Compound, Symmetry, Case, observed, Functional, Remark, Result
Sn2MgBeP4, I-42m, -, -, rVV10, -, CBM effective mass 0.15 m₀
CaSc2ZrO6, R-3, -, -, r2SCAN, -, E_f -3.6 eV per atom
Ga7PAs6, I-4m2, -, -, HSE06, -, E_f -0.5 eV per atom
FePdRhGe, F-43m, -, -, SevenNet-0 (machine-learned potential), -, E_f -0.3 eV per atom
magnesium titanium trioxide (MgTiO3), Cmc2_1, -, -, r2SCAN, -, orientationally averaged effective hole mass (harmonic average) 1.627 m₀
gold (Au), -, +2% uniaxial strain along [110], unstrained Au (Fm-3m): volume = 16.96 Å³/atom (diffraction), AM05, -, mean atomic volume 17 Å3/atom
PdNaO6Br, P312, -, -, r²SCAN+D3(BJ)-ATM, -, ε(0) 9
Co3PtN, Pm-3m, -, -, PBEsol, -, mean atomic volume 11 Å3/atom
Cu2NiBa, R-3m, -, -, PBEsol, -, ρ × λ (directional average) 13.71 10⁻¹⁶ Ω m²; ρλ perpendicular to the c-axis 10.93 10⁻¹⁶ Ω m²; ρλ figure of merit for c-axis transport 27.89 10⁻¹⁶ Ω m²; VRH Poisson's ratio 0.333
La3CSb, Pm-3m, -, -, PET-MAD-S 1.6 (machine-learned potential), -, VRH shear modulus G 37.57 GPa; Young's modulus E in the Hill approximation 94.04 GPa; stiffness matrix element C11 122.0 GPa; stiffness matrix element C12 33.57 GPa; stiffness matrix element C44 33.69 GPa; VRH Poisson's ratio 0.251
Ga5N3As2, R3m, -, -, rMS-RPBEl, doubtful: it includes the strain energy of another functional's geometry, E_f 0.0 eV per atom
Zn4CdS5, R3m, on the lattice of CdZn4Se5, "Zn4CdS5 (alloy, F-43m): band gap = 3.25 eV (film, 190 nm, optical absorption)", HISS, -, computed band-gap energy 2.8 eV
La2Ti2O7, C2/m, -, "La2Ti2O7 (monoclinic perovskite, P21): band gap = 3.8 eV", evGW0@r²SCAN, -, computed band-gap energy 6.3 eV
MgCaRb2F6, Fm-3m, at 3 GPa, -, HSE06, -, computed minimum direct band gap 9.409 eV
Rb4H3Cl, Pm-3m, -, -, PBEsol, -, polycrystalline P-wave velocity 3.112 km/s; shear sound speed (polycrystalline) 1.813 km/s; Debye temperature from elastic constants 193.0 K
A15 SnTa3, -, -1.5% uniaxial strain along [111], -, r²SCAN-L, "doubtful: the k-mesh, or the interpolation on it, may be too coarse", E(ε) − E(0) -0.340 meV/atom; uniaxial stress σ (positive in tension) 0.063 GPa
ScHfTaO6, P42nm, -, -, GW (G₀W₀@r²SCAN), -, computed band-gap energy 5.2 eV
Ac4N2Se3, C2/m, -, -, HSE06, doubtful: it relaxed to a cell whose proportions differ from the given one's by over 8%, mean atomic volume 30 Å3/atom
V3C2N, Immm, -, -, PBEsol+DMFT, -, maximum dynamically screened moment of a d shell in the paramagnetic state 0.213 μ_B; largest unscreened (instantaneous) d-shell local moment 1.742 μ_B; quasiparticle mass renormalization 1.280
InAlP2, P3m1, -, "Al0.5In0.5P (alloy, F-43m): smallest direct gap = 2.61 eV (film, 6e+17 carriers per cm³, p-type cladding layer in laser structure, photoreflectance)", mBEEF, -, computed minimum direct band gap 2.195 eV
SrLaZnNbO6, P1, -, -, r2SCAN, doubtful, lowest zone-centre optic mode frequency (negative when imaginary) 34.96 cm⁻¹; direction-averaged optical dielectric constant 4.690; directionally averaged long-wavelength refractive index 2.166
Sc2LaNO2, P-3m1, -, -, r2SCAN, -, mean atomic volume 13 Å3/atom
MnCo4Ga3, R-3m, -, -, r2SCAN, -, E_f -0.2 eV per atom
SnKH, Ama2, -1% biaxial strain in the (001) plane, -, PET-OMAD-S (machine-learned potential), -, lowest zone-centre optic mode frequency (negative when imaginary) 51.38 cm⁻¹